Calculated properties

## CrGd2N2 (I4/mmm)
DFT-r2SCAN results
volume: 16 Å³/atom

## VNbTiO6 (Pc)
DFT-HSE06 results
calculated least direct gap: 2.28 eV

## WInCsO4BrCl (P-1)
DFT-HSE06 results
calculated least direct gap: 4.75 eV
calculated band gap with spin-orbit coupling: 4.63 eV
density: 4.61 g/cm³
energy above competing phases: 46 meV/atom

## ScHfCo4 (F-43m), no spin
DFT-r2SCAN results
bulk modulus: 197 GPa

## Zr2CeGeO8 (I-42m)
DD-r²SCANH with spin-orbit coupling results
excess of the least direct gap over the band gap by DD-r2SCANH: 0.00 eV

## Bi2Y7CaSe6 (Fm-3m)
r²SCAN+rVV10 results
bulk modulus: 73 GPa

## Mn3NbO8 (C2/m)
DFT-HSE06 results
formation energy: -2.0 eV/atom

## Cu3Hf (Pmmn)
r²SCAN, at 300 K with vibrations results
volume at 300 K with vibrations by r2SCAN: 14.04 Å³ per atom

## SnZnCs2Te4 (Fddd)
DFT-HSE06 results
calculated band gap: 1.7 eV

## Ga3AsS3 (Cm)
r²SCAN+rVV10 results
volume: 22 Å³/atom

## CdAu2Pd3 (Cmmm)
DFT-r2SCAN results
shear modulus: 41 GPa
Young's modulus: 114 GPa

## Cu2Si2As3P (P21/m)
DFT-r2SCAN results
magnetic moment: 0.0 μB/atom

## VKCl6 (C2/c)
r²SCAN, of the electrons alone, at long wavelengths results
refractive index: 2.425
birefringence: 0.221

## Zn(OH)2 (P212121)
DFT-HSE06 results
assured density-of-states mass of the electrons in HSE06: 0.45 mₑ
least vertical distance from the electrons' band to the next, near its edge, in HSE06, up to 5 eV: 2.39 eV

## Li2Nb5Pd (P4/nmm), spin-orbit: if heavy
DFT-r2SCAN results
logarithmic mean energy of the phonons that couple in r2SCAN, with any correction for spin-orbit coupling: 13.2 meV
London penetration depth without defects in r2SCAN, with any correction for spin-orbit coupling: 58 nm
coherence length without defects in r2SCAN, with any correction for spin-orbit coupling: 30 nm
spread of the superconducting gap over the Fermi surface in r2SCAN, with any correction for spin-orbit coupling: 69 %
product of λ and the phonons' mean square energy in r2SCAN, with any correction for spin-orbit coupling: 291 meV²
thermodynamic critical field at 0 K: 139 mT

## CuLiTe (I-4c2), temperature: 600, bands: hse06, doping: 21
r²SCAN's bands fitted to HSE06's (without spin-orbit coupling) results
band gap of the bands used, in HSE06, negative for an overlap: 2.04 eV

## PbTh2O2 (I4/mmm)
DFT-r2SCAN results
formation energy: -2.7 eV/atom

## Ru3OsSi4 (R-3m), (01-18) surface
DFT-r2SCAN results
surface energy: 1.8 J/m2

## half-Heusler BiNiSc, temperature: 300, bands: hse06, carriers: holes, doping: 19
AMSET without the carriers' screening of phonons (r²SCAN's bands fitted to HSE06's, with spin-orbit coupling) results
Seebeck coefficient with 10¹⁹ holes per cm³ at 300 K by AMSET: 255 μV/K
peak power factor with holes at 300 K by AMSET: 34.5 μW/(cm K²)
peak power factor with holes at 300 K by AMSET along the best axis: 34.5 μW/(cm K²)
ratio of the best axis's peak power factor with holes at 300 K by AMSET to the worst axis's at that doping: 1.0
peak figure of merit with holes at 300 K for an assumed lattice: 0.63

## Ca2Lu2TaN5 (C2), (10-3) surface
DFT-r2SCAN results
ionization potential: 3.6 eV

## ZnAcAsO (R-3m)
Boltzmann equation in the hybrid HSE06 results
share of the lattice thermal conductivity that is tunnelling between modes at 300 K by the Boltzmann equation in HSE06: 2.00 %
ratio of the lattice thermal conductivity in HSE06 at 300 K in the best direction to that in the worst: 2.2
lattice thermal conductivity in HSE06 at 300 K in the worst direction: 3.51 W/(m K)
mean width of the phonons, as a share of their frequency, in HSE06 at 300 K: 1.6 %
mean lattice thermal conductivity at 300 K by the Boltzmann equation in HSE06: 6.32 W/(m K)

## TaHf3Sc8N12 (P63/mmc)
DFT-r2SCAN results
bulk modulus: 240 GPa

## Pt2Mo(1 0 1) slab (Immm)
DFT-r2SCAN results
work function: 5.2 eV

## AlB2-type ZrB2 (P6/mmm)
DFT-r2SCAN results
volume: 10 Å³/atom
measured: volume = 10.18 Å³/atom (diffraction)